LaAlS3 (R-3c), [1-100] axis strained uniaxially by -3% by r²SCAN -> energy difference ΔE with respect to the unstrained lattice 4.703 meV/atom, uniaxial stress σ (positive in tension) -2.616 GPa
MnPd2PtNi4 (P4/mmm) by PBEsol -> average DOS within approximately ±0.2 eV of the Fermi level 1.483 states/eV per atom, spin polarisation near the Fermi level -39.41 %, largest on-site spin moment 3.474 μ_B, orbital magnetic moment μL of the most magnetic species 0.006 μ_B, Hill-averaged shear modulus GH 87.77 GPa, isotropic Young's modulus in the Voigt–Reuss–Hill (VRH) scheme 229.9 GPa
cobalt diselenide (C2/m) by PET-OMat-S (machine-learned potential) -> volume 17.4 A^3/atom; vs observed: CoSe2 (Pa-3): volume = 16.76 Å³/atom (diffraction)
MgY2HfO6 (R3) by PBEsol -> electron effective mass 0.54 m_0